DFT results

NbZr2CN2 (I4mm) | MACE-MPA-0 (machine-learned potential) | K0 264 GPa
CdZnSe2 (P3m1) | GGA-PBEsol | wavenumber of the lowest-lying optical phonon at the Brillouin zone centre (negative if imaginary) 38.92 cm^-1
CdZn5S5Se (P3m1), -2% biaxial strain in the (11-20) plane | HSE06@PBE | theoretical energy gap 2.25 eV
CoAl (P213) | GGA-PBEsol | density of states N(E) averaged over approximately EF ± 0.2 eV 0.819 states/eV per atom
TaFe6Si6 (P6/mmm) | GGA-PBE (remark: not the ground state) | mean atomic volume 12.2 A^3/atom
Al5GaN6 (P31m) | GGA-PBE | theoretical density 3.689 g/cm^3 | average nearest-neighbour interatomic distance 1.907 Å | cell parameter a 5.444 Å | c-axis length 5.063 Å | mean N-site bond distance (CN = 4) 1.917 Å
SrTiPt2Ga2 (Imm2) | GGA-PBE | mean atomic volume 20.1 A^3/atom
ZrPtSe4 (P2/m) | PBE+D3(BJ) | wavenumber of the lowest-lying optical phonon at the Brillouin zone centre (negative if imaginary) -115.8 cm^-1
PbSi4C3Ge2 (R3m), P = 8 GPa | LDA | density of states N(E) averaged over approximately EF ± 0.2 eV 0.176 states/eV per atom
Ga8As5Sb3 (Cm) | GGA-PBE | mean atomic volume 26.1 A^3/atom
Cd2Zn2S3Se (P3m1) | HSE06@PBE | theoretical energy gap 2.19 eV
NbWS2Se2 (P3m1), -2.4% biaxial (0001) strain at constant perpendicular cell length | GGA-PBE | density of states N(E) averaged over approximately EF ± 0.2 eV 0.453 states/eV per atom
Fe2GaP (P21) | r²SCAN (remark: doubtful: it includes the strain energy of another functional's geometry) | enthalpy of formation -0.11 eV atom⁻¹
Pb2ZrTiO6 (I4mm), -1% biaxial strain in the (001) plane | SCAN | hole effective mass mh* harmonically averaged over directions 0.507 m₀
Ni3Cu3Sn2 (Amm2) | GGA-PBE | density of states N(E) averaged over approximately EF ± 0.2 eV 0.527 states/eV per atom
clausthalite (PbSe), +1% equibiaxial strain in (111) | LDA | mean atomic volume 27.7 A^3/atom; vs experimental value: unstrained PbSe (Fm-3m): volume = 28.71 Å³/atom (diffraction)
NbMoN2 (P63/mmc), -1.5% equibiaxial strain in (0001) | PET-OMAD-S (machine-learned potential) | mean atomic volume 10.0 A^3/atom
rock-salt LaAs (Fm-3m) | LAK | theoretical energy gap 0.30 eV
AgCuAs2S2 (Pmn21) | PBE+D3(BJ) | density of states N(E) averaged over approximately EF ± 0.4 eV 0.094 states/eV per atom
rock-salt InN (Fm-3m), on the lattice of ScN | HSE | theoretical energy gap 2.03 eV; vs experimental value: unstrained InN (phase not stated): band gap = 0.7 eV (typical value)
β-Si3N4 (P63/m), -1.5% biaxial strain in the (10-10) plane | WC | theoretical energy gap 4.28 eV; vs experimental value: unstrained Si3N4 (amorphous): band gap = 5.0 eV (stoichiometric)
In6P5As (Cm), +1% uniaxial strain along [001] | GGA-PBEsol | theoretical energy gap 0.37 eV
VAsO5 (P-1), +3% equibiaxial strain in (001) | GLLB-SC (remark: doubtful) | hole effective mass mh* harmonically averaged over directions 8.414 m₀
ordered Si0.5Ge0.2Sn0.3 (R3m) | GGA-PBEsol | cell parameter a 4.080 Å | c-axis length 50.74 Å | theoretical density 4.371 g/cm^3 | average nearest-neighbour interatomic distance 2.460 Å | minimum first-shell distance around Si 2.353 Å | maximum distance from Si to its first-shell neighbors 2.559 Å